First-principles data

According to DFT-r2SCAN, tetragonal NbLi3S4 in I-42m, #121 has a heat of formation of -1.33 eV per atom.
At the r2SCAN+rVV10 level, orthorhombic NH4In2I3 in Cmm2, #35 shows a calculated energy band gap of 1.81 eV.
According to the Bethe-Salpeter equation (on r2SCAN's bands), orthorhombic sodamide in Pmmn, #59 has a BSE binding energy of the lowest singlet exciton of 0.764 eV, a first bright exciton energy above S1 of 0.000 meV, a total oscillator strength of the lowest bright exciton of 1.80 per nm³, an oscillator strength f of the lowest-energy bright exciton, maximized over light polarization of 5.4 per nm³ and a singlet–triplet energy gap ΔEST of 190.0 meV.
According to r2SCAN+rVV10, trigonal Al5AsO9 in P-3, #147 has a net spin moment of 0.00 μB per atom.
According to DFT-PBE, cubic SnTc2Zr in Fm-3m, #225 has a volume per atom of 17.4 Å3/atom.
According to DFT-HSE06, triclinic TaTlBr8 in P-1, #2 has a calculated min. direct gap of 2.60 eV and a bandgap calculated with spin–orbit coupling (SOC) of 2.40 eV.
According to DFT-r2SCAN, alpha-tin(II) sulfide has an average electron effective mass of 0.23 m0. As measured, SnS (Pnma) has an electron mass of 0.45 m_e (density-of-states, approximate).
At the DFT-r2SCAN level, rock-salt tin(II) selenide in Fm-3m, #225 shows a volume per atom of 27.2 Å3/atom. Measurements on it find a volume of 27.27 Å³/atom (diffraction).
At the DFT-r2SCAN level, cubic PbSc3C in Pm-3m, #221 shows a volume per atom of 18.9 Å3/atom.
At the DD-r2SCANH with spin-orbit coupling level, orthorhombic TaSr2N3 in Cmc21, #36 shows a calculated energy band gap of 2.55 eV.
According to DFT-HSE06, TaNbO2Cl4 in C2 has a calculated energy band gap of 1.73 eV.
At the r2SCAN+rVV10 level, rhombohedral HfCa2P2Br2 in R-3m, #166 shows a calculated density of 4.59 g/cm3, a ΔE vs. competing phases of 39 meV per atom and an E_coh of 4.81 eV per atom.
According to DFT-r2SCAN, monoclinic AgCsP2O6 in C2, #5 has a net spin moment of 0.00 μB per atom.
At the DFT-PBEsol level, YCo2B2 in I4/mmm shows a resistivity of a square wire of width 8 nm at 300 K of 18.3 μΩ-cm.
According to DFT-HSE06, rhombohedral MoNbLiO6 in R3, #146 has a calculated energy band gap of 4.10 eV.
According to Boltzmann equation in PET-MAD, on a structure that the potential relaxed and DFT didn't, monoclinic Ni2MgK2O6 in C2/m, #12 (temperature: 300) has a relative weight of the Wigner coherence term in κ_lat at 300 K (BTE with an ML interatomic potential) of 3 %, a 4-phonon scattering normalised by total scattering for heat-transporting modes at 300 K (phonon Boltzmann equation, MLFF) of 8 % and a phonon mean-free-path at a normalised accumulated thermal conductivity of 0.5 at 300 K (Peierls–Boltzmann equation, ML interatomic potential) of 13.9 nm.
According to DFT-PBEsol, Nb2Cu2SiP in P4mm has a net spin moment of 0.00 μB per atom.
At the r2SCAN, harmonic level, rhombohedral Ba3NaSbO6 in R-3c, #167 shows a r²SCAN average force constant of antimony of 538 N/m.
According to r2SCAN+rVV10, monoclinic Sn2PbBr6 in C2/m, #12 (remark: without LO-TO splitting) has a top zone-centre optical mode of 165 cm⁻¹.
According to r2SCAN+rVV10, triclinic Al2BaTeI6 in P1, #1 has a heat of formation of -1.10 eV per atom.
According to a learned potential, quasi-harmonic to first order, on a structure that the potential relaxed and DFT didn't, cubic ZnAu2P5 in F-43m, #216 has a MLIP-predicted CLTE at T = 300 K, averaged over the three axes of 13.5 ×10⁻⁶ K⁻¹, an average linear CTE (300–1000 K, MLIP) of 14.3 ×10⁻⁶ K⁻¹, a Grüneisen γ (300 K, ML potential) of 2.08, a constant-volume temperature derivative of pressure at 300 K from a machine-learned force field of 4.21 MPa/K, an a-axis CTE at 300 K (MLIP) of 13.5 ×10⁻⁶ K⁻¹ and a MLIP-predicted axial thermal expansion coefficient αb at 300 K of 13.5 ×10⁻⁶ K⁻¹.
According to DFT-r2SCAN, Pt2Be in Pnma has a calculated density of 17.20 g/cm3, a ΔE vs. competing phases of 73 meV per atom, an E_coh of 5.57 eV per atom and a total density of states (TDOS) at EF of 0.59 per eV per atom.
According to r2SCAN+rVV10, CsSi4(SeH)3Se7 in P-1 has a net spin moment of 0.00 μB per atom.
At the DFT-r2SCAN level, NbH2 in P63mc shows a heat of formation of -0.24 eV per atom.
According to DFT-HSE06, cubic perovskite rubidium lead trichloride in Pm-3m, #221 has a calculated energy band gap of 2.65 eV.
At the rev-vdW-DF2 level, tetragonal Ca2SbI in I41/amd, #141 shows a heat of formation of -1.31 eV per atom.
According to r2SCAN+rVV10, orthorhombic BiIn13Ba2Te2 in Cmcm, #63 has a net spin moment of 0.00 μB per atom.
At the DFT-r2SCAN level, monoclinic tribasic sodium phosphate in P21/m, #11 shows a ΔE vs. competing phases of 19 meV per atom.
At the DFT-r2SCAN level, monoclinic GaIr4Ge3 in Pm, #6 shows a volume per atom of 15.7 Å3/atom.
At the r2SCAN with independent particles and G0W0's gap level, tetragonal MoTaLiO6 in P-421m, #113 shows an electronic contribution to the relative permittivity at the independent-particle level of 4.84, a V-number of 24.4, a spread in the absorption edge across light polarizations of 0.01 eV and an α at λ = 285 nm of 0.15 per μm.
At the DFT-r2SCAN level, orthorhombic LuCs2F5 in Imm2, #44 shows a static εr of 6.8.
At the r2SCAN+rVV10 level, K2Pb2O3 in I213 shows a volume per atom of 20.8 Å3/atom. In experiments on K2Pb2O3 (I213), the volume is 21.31 Å³/atom (diffraction).